Computed values

[AFQMC on the volume (with the RPA's size correction)] Zn2ScSbO6 (space group R3, no. 146): equilibrium volume V0 from auxiliary-field QMC = 11.06 Å³ per atom, AFQMC volume correction = -0.3 %
[AFQMC on the volume (with the RPA's size correction)] GaPO4 (space group C2221): equilibrium volume V0 from auxiliary-field QMC = 13.68 Å³ per atom, AFQMC volume correction = -2.0 %; vs measured: volume 13.89 Å³/atom (diffraction)
[AFQMC on the volume (with the RPA's size correction)] BaAg2SiS4 (space group I222): equilibrium volume V0 from auxiliary-field QMC = 22.69 Å³ per atom, AFQMC volume correction = -2.1 %